Simulation summary

crystal, space group, system, theory, remark, result, experiment
SrHfSe3, "I4/mcm, No. 140", -, GGA-PBEsol, doubtful, harmonic mean of the directional hole effective masses 0.211 m₀, -
C6H18BGaO, P21/c, at 2 GPa, rev-vdW-DF2, -, electron effective mass m* 0.96 m₀, -
B4P3As, "P3m1, No. 156", -, WC, -, electron effective mass m* 0.34 m₀, -
ScRh4Al3, "R-3m, No. 166", -, GGA-PBEsol, -, lowest optical-branch frequency at the BZ center (negative for an imaginary mode) 136.6 cm-1, -
TiCr2NbO8, "C222, No. 21", -, r2SCAN+SOC, -, net spin moment 0.4 μB/atom, -
NaCl-type HgO, -, under 16 GPa, MS1, -, atomic volume 13 Å³/atom, HgO (Imm2) at ambient pressure: volume 16.13 Å³/atom (diffraction)
rock-salt TiC, "Fm-3m, No. 225", under uniaxial strain of -0.5% in the [110] direction, GGA-PBEsol, -, atomic volume 10 Å³/atom, unstrained TiC (Fm-3m): volume 10.13 Å³/atom (diffraction)
CaMnAl6, "P4/mmm, No. 123", -, MACE-MPA-0 (machine-learned potential), doubtful: it relaxed to a cell whose proportions differ from the given one's by over 8%, K0 71 GPa, -
NbCr3C2N2, "C2/m, No. 12", -, PET-OMat-S (machine-learned potential), -, lowest optical-branch frequency at the BZ center (negative for an imaginary mode) 154.8 cm-1, -
Si7Ge2Sn5, R3m, -2.4% biaxial strain in the (10-10) plane, PET-OMat-S (machine-learned potential), -, atomic volume 25 Å³/atom, -
Cs5AgO2Te, "P4/mmm, No. 123", -, GAM, -, atomic volume 43 Å³/atom, -
Rh3Ru5, "P2/m, No. 10", under 2 GPa, GGA-PBEsol, -, atomic volume 13 Å³/atom, -